First-principles data

Mn2C [Pnnm], ↑↑↓↓ spin order by DFT-LDA (remark: doubtful) → volume per atom 8.8 Å³/atom
Sc4SnSe3 [Cmmm] by DFT-LDA → near-Fermi-level density of states (DOS, window half-width ≈ 0.2 eV) 0.489 states/eV per atom
MgTaRh2 [P4/mmm] by PBEsol+SOC (remark: doubtful: it relaxed to a cell whose proportions differ from the given one's by over 8%) → E_form -0.53 eV/atom
Ta7Cr6 [R-3m] by DFT (PBEsol) → E_form -0.04 eV/atom
SnGeO3 [R-3], -1% uniaxial strain parallel to [11-20] by rev-vdW-DF2 (remark: doubtful) → me* 0.89 m₀
spinel trinickel tetraselenide by DFT (PBEsol) → E_form -0.35 eV/atom
PbIn2O4 [Fd-3m] by BEEF-vdW → lowest zone-centre optic mode frequency (negative when imaginary) 88.02 cm⁻¹
HfTiSiGe [P2_1/m] by PBEsol+SOC (remark: doubtful: it includes the strain energy of another functional's geometry) → E_form -0.77 eV/atom
C5H6O2 [P21/c] by PET-OMAD-S+D3(BJ) (machine-learned potential) → lowest zone-centre optic mode frequency (negative when imaginary) 22.89 cm⁻¹
La2CoAg [R-3m] by r2SCAN meta-GGA (remark: doubtful) → average electron speed at the Fermi level 3.701 10⁵ m/s
KOsOCl4 [C2/m], -0.8% uniaxial strain along [010] by rev-vdW-DF2 → magnetic moment per atom 0.12 μB per atom
Mo5Ge3 [I4/mcm], +1.5% uniaxial strain along [001], other dimensions held by HSE06 hybrid DFT → calculated electronic band gap 0.00 eV; vs measured: unstrained Mo5Ge3 (I4/mcm): band gap = 0 eV (metallic, no gap)
Ru4CoNi3 [Imm2], under 20 GPa pressure by DFT (PBEsol) → volume per atom 11.3 Å³/atom
SnCo2SeS2 [C2/m] by HSE06 hybrid DFT → calculated electronic band gap 0.00 eV
BaMg2GaO4F [I4/mcm] by SevenNet-l3i5+D3(BJ) (machine-learned potential) → volume per atom 12.0 Å³/atom
Ga2TeSe [P6_3mc] by SOGGA11-X → calculated electronic band gap 2.84 eV; vs measured: GaTe0.5Se0.5 (alloy, monoclinic, C2/m): band gap = 1.8 eV (nanostructure, photoluminescence)